When delafossite copper gallium oxide (R-3m, No. 166) (+0.5% isotropic strain within the (10-10) plane) is calculated with evGW0@PBEsol, the calculated smallest direct gap is 3.480 eV. As measured, CuGaO2 (Pna21) has an optical gap of 1.47 eV (at an unstated temperature, by diffuse reflectance, on a powder).
We ran r2SCAN on c-boron nitride (uniaxially strained by +3.6% along [001]) and found that its volume is 6.0 Å³/atom. In the lab, unstrained BN (F-43m) shows a volume of 5.91 Å³/atom (diffraction).
When Li2CdSn (F-43m) is calculated with r2SCAN, the density of states within about 0.2 eV of the Fermi level is 0.049 states/eV per atom.
When Mg6Hf2ZrIn3 (C2/m, No. 12) (P = 4 GPa) is calculated with PBEsol, the density of states within about 0.4 eV of the Fermi level is 0.430 states/eV per atom.